Computed values

| crystal | space group | experimental value | method | remark | volume [Å³/atom] |
|---|---|---|---|---|---|
| PdAgZn2 | Fm-3m, no. 225 | - | r2SCAN meta-GGA | - | 14.7 |
| MgAg2SiTe3S | Cm, no. 8 | - | GGA-PBEsol | - | 27.8 |
| YW4Cu3O12 | Im-3, no. 204 | - | MACE-MPA-0 (machine-learned potential) | - | 11.7 |
| PtNi8 | I4/mmm, no. 139 | - | MEAM (force field) | - | 11.4 |
| Ba4Hg2As3P | Cm | - | HSE06 hybrid DFT | - | 32.1 |
| InAl2Sb3 | Imm2, no. 44 | - | r2SCAN meta-GGA | - | 31.3 |
| PdCu2Al | F-43m, no. 216 | - | r2SCAN meta-GGA | - | 13.0 |
| orthorhombic TlO4Cl | Pnma, no. 62 | volume = 17.02 Å³/atom (diffraction) | GGA-PBEsol | - | 16.7 |
| KTl2AgH4 | Imm2, no. 44 | - | r2SCAN meta-GGA | - | 18.9 |
| zinc-blende CdSe | - | CdSe (P63mc): volume = 28.05 Å³/atom (diffraction) | HSE06 hybrid DFT | - | 29.0 |
| Sc4CNSeS | P2/m, no. 10 | - | PET-OMAD-S (machine-learned potential) | - | 14.8 |
| Sc3NiZn2 | Cmmm, no. 65 | - | GGA-PBEsol | - | 17.0 |
| Ag4Au5Cu | P2/m, no. 10 | - | PET-OMat-S (machine-learned potential) | - | 17.3 |
| Zr2O | Pnnm, no. 58 | - | GGA-PBEsol | - | 15.4 |
| LaYAl2 | I4/mmm, no. 139 | - | GGA-PBEsol | - | 24.5 |
| Cu4Sn3Pb5 | P-43m, no. 215 | - | r2SCAN meta-GGA | - | 24.1 |
| MoCu5 | R32 | - | HSE06 hybrid DFT | doubtful | 12.9 |
| Pu2ZnPd3 | R-3m, no. 166 | - | SevenNet-0 (machine-learned potential) | doubtful: it relaxed to a cell whose proportions differ from the given one's by over 8% | 19.7 |
| TaW4Mo5 | P4/mmm, no. 123 | - | PET-MAD-S 1.6 (machine-learned potential) | - | 16.1 |
| WRhNi6 | I4/mmm, no. 139 | - | SevenNet-l3i5 (machine-learned potential) | - | 11.9 |
| LiTiTe2 | P-3m1, no. 164 | - | MACE-MPA-0 (machine-learned potential) | - | 23.6 |
| Zn2GeSe4 | I-42d | - | r2SCAN meta-GGA | - | 23.8 |
| Co6Pt2Ni | C2/m, no. 12 | - | GGA-PBEsol | - | 11.5 |
| GeTe2 | P4_12_12, no. 92 | - | r2SCAN meta-GGA | - | 35.0 |